Simulation summary

Q: What does r²SCAN give for tetragonal Ba2MoCrO6 in No. 139?
A: The net magnetic moment μ is 0.20 μB/atom.

Q: What does PET-OMat-S (machine-learned potential) give for TaNbN2 in P-6m2?
A: The ΔE_f is -1.17 eV per atom.

Task: estimate the PBEsol result for rhombohedral Zn3InGaO6 in No. 160 (under biaxial strain of +3.6% in the (0001) plane).
Answer: strain perpendicular to the (0001) plane -3.257 %

Task: estimate the PBEsol result for In2Si2O7 in C2/m (+1.2% uniaxial strain along [100]) (remark: doubtful).
Answer: harmonic mean of the directional hole effective masses 1.970 m0

Task: estimate the PBE+U result for tetragonal NaCo2SbO4 in No. 129.
Answer: largest local spin magnetic moment μ_spin 2.640 Bohr magnetons

Q: What does PBEsol give for monoclinic Mn2AlSb in No. 4 (at the lattice parameters of Mn2AlAs)?
A: The density of states within about 0.2 eV of the Fermi energy is 0.818 states/eV per atom, the spin polarization near the Fermi level is -6.44 % and the largest local spin magnetic moment μ_spin is 1.860 Bohr magnetons.

Task: estimate the PBEsol result for Zr2VRu3Si3 in Amm2 (+3% uniaxial strain along [001]) (remark: doubtful).
Answer: largest local spin magnetic moment μ_spin 0.003 Bohr magnetons

Q: What does r²SCAN give for rhombohedral HfSiO4 in No. 166 (+1.5% (0001) biaxial strain, out-of-plane dimension fixed) (remark: doubtful)?
A: The harmonic mean of the directional hole effective masses is 1.950 m0.

Q: What does rev-vdW-DF2 give for WTa3Se6Te2 in P3m1?
A: The calculated electronic band gap is 0.00 eV.

Task: estimate the PBE result for orthorhombic GaAl4P5 in No. 44 (pressure: 1 GPa).
Answer: calculated electronic band gap 1.65 eV

Task: estimate the GFN1-xTB (tight binding) result for monoclinic GeSi8C3 in No. 8.
Answer: cell volume per atom 17.2 Å3/atom

Task: estimate the SevenNet-0 (machine-learned potential) result for AgCu5Sn2 in Pm (+1.6% uniaxial strain along [001]).
Answer: cell volume per atom 15.4 Å3/atom

Q: What does PBEsol give for CsCl-type RbI in Pm-3m (+2% biaxial strain in the (001) plane)?
A: The calculated E_g (direct) is 3.472 eV.
When unstrained RbI (Fm-3m) is measured, the optical gap is 5.7 eV (lowest absorption peak).

Q: What does PET-MAD-S 1.6 (machine-learned potential) give for Ru3Ir in Pmm2 (-1.5% biaxial strain in the (010) plane)?
A: The energy relative to the unstrained structure is 11.35 meV atom⁻¹ and the ⟨σ_∥⟩ (tension positive) is -9.279 GPa.

Q: What does PBE give for Ag2PdPbO4 in I-4m2 (at 3 GPa)?
A: The cell volume per atom is 13.9 Å3/atom.

Q: What does PBEsol give for monoclinic ZrTaSiGe in No. 6?
A: The mean Ta-site bond distance (CN = 7) is 2.707 Å.

Task: estimate the vdW-DF-cx result for inverse perovskite Ca3PbO.
Answer: calculated electronic band gap 0.00 eV

Task: estimate the GFN1-xTB (tight binding) result for trigonal CSi7 in No. 156.
Answer: cell volume per atom 19.3 Å3/atom

Task: estimate the PBE result for rhombohedral Pb3Si in No. 160.
Answer: D_calc 7.250 g/cm3, mean NN distance 2.801 Å, unit-cell edge length a 4.663 Å, unit-cell parameter c 23.71 Å and mean Pb-site bond distance (CN = 4) 2.941 Å

Q: What does LDA give for BiF3 in Fm-3m (started as P-43m)?
A: The cell volume per atom is 11.3 Å3/atom.
Experimentally, it has a volume of 12.10 Å³/atom (295 K, diffraction).

Q: What does r²SCAN give for MnFe2Pd4Ni5 in Pmm2?
A: The density of states within about 0.4 eV of the Fermi energy is 0.553 states/eV per atom, the spin polarization near the Fermi level is -49.86 % and the largest local spin magnetic moment μ_spin is 3.942 Bohr magnetons.

Q: What does PBE give for cubic perovskite MgSnO3?
A: The G_VRH is 69.38 GPa, the E_VRH is 180.9 GPa, the stiffness matrix element C11 is 294.6 GPa, the stiffness matrix element C12 is 83.49 GPa and the stiffness matrix element C44 is 52.06 GPa.

Q: What does PBE give for BaCu2SnSe4 in Ama2 (-1.6% biaxial strain in the (100) plane)?
A: The cell volume per atom is 26.9 Å3/atom.
Experimentally, unstrained BaCu2SnSe4 (Ama2) has a volume of 26.37 Å³/atom (298 K, diffraction).

Task: estimate the revPBE result for CsCl-type AlPd.
Answer: cell volume per atom 14.8 Å3/atom